Measurements on AlP (F-43m) find a band gap of 2.45 eV (zincblende, 298 K, indirect). According to PBE, zinc blende AlP (F-43m, No. 216) has a calculated band gap of 1.63 eV.
At the r²SCAN level, a 2D form of Bi1 Cl1 Hf1 (in-plane strain: +2%, biaxial) shows a calculated band gap of 0.00 eV.
Experimentally, unstrained B1 P1 (F-43m) has a band gap of 2.2 eV (powder, optical spectroscopy). At the HSE06@PBE level, B1 P1 (F-43m, No. 216) (at the lattice parameters of BAs) shows a calculated band gap of 2.18 eV.
According to HSE03, Al3 As1 N1 P1 (P3m1, No. 156) has a calculated band gap of 0.00 eV.